HfSTe2 (P21/m, monoclinic) by HSE06+D3(BJ) → DOS near EF (about ±0.2 eV) 0.159 states/eV per atom
Ag2BGaSeTe3 (P1, triclinic) by DFT-PBEsol (remark: doubtful) → ε∞ (isotropic average) 11.85, directionally averaged long-wavelength refractive index 3.443
AsSb3Se3Te3 (Pm, monoclinic) by BEEF-vdW → V/N 31.9 Å³ per atom
Ti6InGa (P-6m2), on the lattice of Ti6InBi by MACE-MPA-0 (machine-learned potential) → lowest zone-center optical phonon frequency (negative if imaginary) 89.46 1/cm
CSi7 (Pmm2, orthorhombic) by rSCAN → V/N 17.2 Å³ per atom
CSiSn6 (P3m1, trigonal) by PET-OMAD-S (machine-learned potential) (remark: without LO-TO splitting) → highest phonon wavenumber at q = 0 (without LO–TO splitting) 514 1/cm
Ag8Ni (I4/mmm, tetragonal) by EAM (force field) → bulk modulus 112 GPa
CaF2-type platinum dialuminide, +1.2% uniaxial strain along [111] by SevenNet-l3i5 (machine-learned potential) (remark: without LO-TO splitting) → highest phonon wavenumber at q = 0 (without LO–TO splitting) 237 1/cm
Au2Ga2SSe3 (Pm, monoclinic) by HLE17 → conduction-band effective mass 0.47 m_e
SrCaAu2Zn2 (P-3m1) by DFT-PBEsol → DOS near EF (about ±0.2 eV) 0.586 states/eV per atom, directionally averaged bare plasma frequency 5.226 eV, bare in-plane plasma frequency ωp,ab 6.034 eV, Drude ħω_p (c-axis component) 3.019 eV, mean ρ0 × λ over crystal directions 13.52 10⁻¹⁶ Ω m², resistivity–mean free path product in the basal plane 10.35 10⁻¹⁶ Ω m²
orthorhombic silicon(IV) selenide by rev-vdW-DF2 → V/N 27.7 Å³ per atom [experimental value: volume = 28.25 Å³/atom (diffraction)]
calcium thioaluminate (I422, tetragonal) by DFT-HSE06 → V/N 22.0 Å³ per atom